First-principles data

PET-OMAD-S (machine-learned potential) gives ordered Ba0.5Ca0.5CuAs (P-3m1, #164) (remark: without LO-TO splitting) a maximum zone-center phonon frequency (no LO-TO splitting) of 205 1/cm. EAM (force field) predicts that CsCl-type CuTi (remark: without LO-TO splitting) has a maximum zone-center phonon frequency (no LO-TO splitting) of 253 1/cm. PBEsol predicts that MgY2HfO6 (R-3) (remark: without LO-TO splitting) has a maximum zone-center phonon frequency (no LO-TO splitting) of 691 1/cm. PBEsol gives Ba3GeO (Pm-3m, #221) (remark: without LO-TO splitting) a maximum zone-center phonon frequency (no LO-TO splitting) of 203 1/cm. MACE-MPA-0 (machine-learned potential) predicts that Sn7S5Se2 (C2/m) (remark: without LO-TO splitting) has a maximum zone-center phonon frequency (no LO-TO splitting) of 224 1/cm. PBEsol predicts that AuBe5-type UNi5 (remark: without LO-TO splitting) has a maximum zone-center phonon frequency (no LO-TO splitting) of 415 1/cm. PET-MAD-S 1.6 (machine-learned potential) gives RhZn2Ga (P21/m) (remark: without LO-TO splitting) a maximum zone-center phonon frequency (no LO-TO splitting) of 253 1/cm. PBEsol gives Cu5Co6Ga (Cmmm, #65) (remark: without LO-TO splitting) a maximum zone-center phonon frequency (no LO-TO splitting) of 282 1/cm. PBEsol predicts that URh5Al2 (I4/mmm, #139) (remark: without LO-TO splitting) has a maximum zone-center phonon frequency (no LO-TO splitting) of 359 1/cm. r2SCAN predicts that TaMnCu6 (P4/mmm, #123) (remark: without LO-TO splitting) has a maximum zone-center phonon frequency (no LO-TO splitting) of 266 1/cm. MACE-MPA-0 (machine-learned potential) gives Fe3GaSn2 (P6/mmm, #191) (remark: not the ground state; without LO-TO splitting) a maximum zone-center phonon frequency (no LO-TO splitting) of 216 1/cm. PET-MAD-S 1.6+D3(BJ) (machine-learned potential) predicts that K2CaH4 (I4/mmm, #139) (remark: without LO-TO splitting) has a maximum zone-center phonon frequency (no LO-TO splitting) of 1312 1/cm. PET-OMAD-S (machine-learned potential) predicts that B7N2P3As2 (R3m, #160) (remark: without LO-TO splitting) has a maximum zone-center phonon frequency (no LO-TO splitting) of 985 1/cm. PBEsol gives Ti3Co4 (I4/mmm) (remark: without LO-TO splitting) a maximum zone-center phonon frequency (no LO-TO splitting) of 281 1/cm. PBEsol gives K2CuCoH6 (P-3m1, #164) (remark: without LO-TO splitting) a maximum zone-center phonon frequency (no LO-TO splitting) of 1716 1/cm. PBEsol predicts that Au3I2ClBr6 (C2/m) (remark: without LO-TO splitting) has a maximum zone-center phonon frequency (no LO-TO splitting) of 189 1/cm. PET-OMAD-S+D3(BJ) (machine-learned potential) predicts that C2H6Cd (P21/c) (at 4 GPa) (remark: without LO-TO splitting) has a maximum zone-center phonon frequency (no LO-TO splitting) of 3104 1/cm. optB88-vdW predicts that Na2Zn2BiAs (P-4m2, #115) (remark: without LO-TO splitting) has a maximum zone-center phonon frequency (no LO-TO splitting) of 231 1/cm. As measured, CO2 (alpha-CO2 (cubic), Pa-3) has a highest zone-centre phonon of 2344 cm⁻¹ (film, 65 K, infrared transmission spectroscopy). optB88-vdW gives CO2 (P42/mnm, #136) (remark: without LO-TO splitting) a maximum zone-center phonon frequency (no LO-TO splitting) of 2263 1/cm. SevenNet-0 (machine-learned potential) gives CuSe2F (C2221, #20) (remark: doubtful: it relaxed to a cell whose proportions differ from the given one's by over 8%; without LO-TO splitting) a maximum zone-center phonon frequency (no LO-TO splitting) of 353 1/cm. SevenNet-l3i5 (machine-learned potential) predicts that HfFeH (Pmma, #51) (remark: without LO-TO splitting) has a maximum zone-center phonon frequency (no LO-TO splitting) of 1393 1/cm. r2SCAN gives Ge3ZrO8 (P-42m, #111) (remark: without LO-TO splitting) a maximum zone-center phonon frequency (no LO-TO splitting) of 849 1/cm. SevenNet-l3i5 (machine-learned potential) predicts that FeCo2Ni (P2/m, #10) (remark: without LO-TO splitting) has a maximum zone-center phonon frequency (no LO-TO splitting) of 281 1/cm. MACE-MPA-0 (machine-learned potential) gives Fe5Te4 (I4/m, #87) (remark: without LO-TO splitting) a maximum zone-center phonon frequency (no LO-TO splitting) of 201 1/cm. PET-OMat-S (machine-learned potential) predicts that La4PTe3 (I4/mmm, #139) (remark: without LO-TO splitting) has a maximum zone-center phonon frequency (no LO-TO splitting) of 250 1/cm. PET-OMAD-S (machine-learned potential) gives ordered LiTaSe1.5S0.5 (P3m1, #156) (remark: without LO-TO splitting) a maximum zone-center phonon frequency (no LO-TO splitting) of 362 1/cm. vdW-DF-C09 predicts that AuIn3As2S2 (P-4m2, #115) (remark: without LO-TO splitting) has a maximum zone-center phonon frequency (no LO-TO splitting) of 281 1/cm. PBEsol gives Na2LiNiH6 (Fm-3m) (remark: without LO-TO splitting) a maximum zone-center phonon frequency (no LO-TO splitting) of 1708 1/cm. SevenNet-l3i5 (machine-learned potential) predicts that Cd5Hg2S7 (R3m) (remark: without LO-TO splitting) has a maximum zone-center phonon frequency (no LO-TO splitting) of 275 1/cm. PBEsol gives In2GaYN4 (Amm2, #38) (remark: without LO-TO splitting) a maximum zone-center phonon frequency (no LO-TO splitting) of 629 1/cm. PBEsol gives Ba3Mg3In2Ga (P-62m, #189) (remark: without LO-TO splitting) a maximum zone-center phonon frequency (no LO-TO splitting) of 213 1/cm. EAM (force field) gives Zr3Fe2Cu (Cmmm) (remark: without LO-TO splitting) a maximum zone-center phonon frequency (no LO-TO splitting) of 263 1/cm.